formula, symmetry, system, experiment, theory, result
LiTlO2, "R-3m, #166", -, -, r²SCAN+rVV10, atomic volume 11.7 A^3/atom
zinc-blende ZnS, F-43m, start: r²SCAN, "band gap 3.8 eV (zincblende, direct)", GW (G₀W₀@r²SCAN), calculated band gap E_g 3.73 eV
Si recoil in +2%-strained Si, -, -, -, PBEsol, relaxation volume per defect pair -13.5 Å3
B2 LaIn, -, (111) slab, -, r²SCAN+rVV10, surface energy per unit area 1.08 J/m2
L12 TiNi3, "Pm-3m, #221", "(111) slab, nonmagnetic calculation", -, PBE, vacuum work function 4.87 eV
W2B, I4/mcm, (101) surface, -, PBE, vacuum work function 4.38 eV
silver chromate, "Fddd, #70", -, "Ag2CrO4 (orthorhombic, Pnma): band gap 1.76 eV (powder, UV-vis diffuse reflectance)", HSE06, calculated band gap E_g 1.56 eV
barium metatantalate, "P-31m, #162", "neutral O vacancy (V_O), O-rich growth conditions", -, r2SCAN, ΔE_f 6.20 eV